| Formula | Space group | Case | experiment | Method | Remark | Result |
|---|---|---|---|---|---|---|
| (101) tetragonal SrCaF4 surface | P4/mmm | film 12.9 angstroms in thickness | - | PBEsol | - | calculated smallest direct gap 6.520 eV |
| hexagonal Ga2TeSe | P6_3mc | - | - | PET-MAD-S 1.6+D3(BJ) (machine-learned potential) | - | lowest optical phonon at the zone centre (negative if imaginary) 12.62 cm⁻¹ |
| (11-20) hexagonal MgBC surface | P-6m2 | film 10.0 angstroms in thickness | - | PBEsol | - | work function 3.4 eV |
| Ge2PBr | Pmn21 | - | - | HSEsol | - | calculated smallest direct gap 1.696 eV |
| monoclinic PtPdSe2S2 | P2_1/c | - | - | PBEsol | doubtful: the gap is so narrow that the bands may be inverted | hole mass (harmonic mean over directions) 0.622 m_e |
| trigonal Ga5Al3N3Sb4As | P3m1 | - | - | LDA | - | calculated band gap 0.0 eV |
| C11b tungsten disilicide | - | Ga replacing Si (Ga_Si), on 1 of 18 sublattice sites | - | PBEsol | doubtful | density of states within about 0.4 eV of the Fermi level 0.169 states/eV per atom |
| HfZrO4 | P21 | (100) surface, 15.1 Å film | - | PBE | doubtful: it includes the strain energy of another functional's geometry | surface energy 1.8 J/m² |
| orthorhombic TaMoSe4 | Pmmn | two-dimensional structure, 1 ML | - | PBE+D3(BJ) | - | density of states within about 0.2 eV of the Fermi level 0.610 states/eV per atom |
| rock salt indium nitride | - | - | InN (P63mc): band gap 0.7 eV (photoluminescence) | PBE | doubtful: the gap is so narrow that the bands may be crossed or inverted | calculated smallest direct gap 0.854 eV |
| tetragonal TiZrCN | P4/mmm | neutral Ti vacancy defect (Vac_Ti), 32-atom cell, μ_i = μ_i(pure element) | - | LDA | doubtful: it includes the strain energy of another functional's geometry | formation energy 5.0 eV |
| IrAl3 | P63/mmc | (11-20) surface, 10.7 Å film | - | PBE | - | density of states within about 0.2 eV of the Fermi level 0.237 states/eV per atom |
| (11-20) rhombohedral In5P4As surface | R3m | film 6.4 angstroms in thickness | - | PBE | - | mean distance to the nearest neighbour 2.571 Å; distance between the film's outermost nuclei 4.929 Å; shortest distance between two atoms 2.539 Å |
| GeS | - | sheet | - | LDA | - | electron affinity 3.5 eV |
| cubic silicon nitride | - | Ga replacing Si (Ga_Si) (4-fold site), on 1 of 12 sublattice sites | - | PBE | - | lattice constant a 7.848 Å; mean distance from the doped site to its 4 nearest neighbours 1.912 Å; change in volume per atom 2.328 % |
| rhombohedral Pb3CdSe2Te2 | R3m | Sb replacing Se (Sb_Se) (next to 6 Pb), 12.5% Sb doping | - | PBE | doubtful: the moment doesn't fit the electron count, so bands are partly filled on this k-mesh | net spin moment of the cell 0.519 μB; largest spin moment on one atom 0.101 μB |
| cubic Ti4NiPt3Si4 | P-43m | - | - | PBEsol | doubtful: it includes the strain energy of another functional's geometry | formation energy -0.9 eV per atom |
| (100) monoclinic cobalt monogermanide surface | C2/m | film 17.1 angstroms in thickness | - | PBEsol | - | mean distance to the nearest neighbour 2.356 Å; distance between the film's outermost nuclei 15.74 Å; shortest distance between two atoms 2.287 Å |
| cubic LaY3Al4O12 | Im-3m | - | - | LDA | doubtful: it includes the strain energy of another functional's geometry | formation energy -3.7 eV per atom |
| Mo4S3Se4Te | Pm | neutral S vacancy (site 3 of 3), 24-atom cell, from the pure elements | - | PBE+D3(BJ) | - | formation energy 3.6 eV |
| epsilon-Ag3Sn | Pmmn | Pd replacing Ag (Pd_Ag) (site 1 of 2), on 1 of 24 sublattice sites | - | PET-OMat-S (machine-learned potential) | - | substitution energy -0.7 eV |
| monoclinic Hf3S5Se | Cm | two-dimensional structure, 1 ML | - | optB88-vdW | - | ionization energy 6.4 eV |
| hexagonal zinc indium sulfide | P6_3mc | - | band gap 2.4 eV (hexagonal, powder, UV-vis diffuse reflectance) | PBE+D3(BJ) | - | calculated widest gap near the Fermi level 0.262 eV; calculated gap between filled and empty levels 0.262 eV |
| monoclinic Sc2InN3 | C2/m | - | - | CHGNet 0.3.0+D3(BJ) (machine-learned potential) | - | volume 12 Å³ per atom |